Calculated properties

lithium titanium tungsten oxide Li2TiWO6 [R3, #146], substitutional Ta on the W site (Ta_W), 1 in every 4 substituted
functional: WC
remark: doubtful
net spin moment of the cell: 0.001 μB
largest spin moment on one atom: 0.000 μB

intermetallic Zr2IrAuSn2 [R3m, #160], (11-20) facet, 4.5 Å thick film
functional: HSE06
remark: doubtful: the step to a band edge, which was taken from another method's bands, may not hold here
electron affinity: 3.70 eV

alpha-KHF2 [I4/mcm]
functional: r²SCAN
volume: 13.3 Å³ per atom
experimental value: volume = 13.68 Å³/atom (diffraction)

BaCu2S2 [I4/mmm], (100) surface, 5.8 Å film
functional: PBEsol
ionization potential: 3.59 eV

delafossite AuAlO2 [R-3m, #166], neutral Al vacancy defect (Vac_Al), 28-atom host supercell
functional: PBEsol
mean outward shift of the defect site's first shell of neighbours: 0.213 Å
largest shift of a host atom: 0.214 Å

ordered PtGe0.5Si0.5 [Pmc21, #26]
functional: rev-vdW-DF2
density of states within about 0.2 eV of the Fermi level: 0.246 states/eV per atom

ordered Sn0.25Si0.75O2 [P2, #3]
functional: PBEsol
theoretical band gap: 3.75 eV

ordered Si0.5Ge0.5 [Ama2, #40], (010) facet, H-capped slab of thickness 5.5 Å
functional: PBE0@PBE
electron affinity: 2.66 eV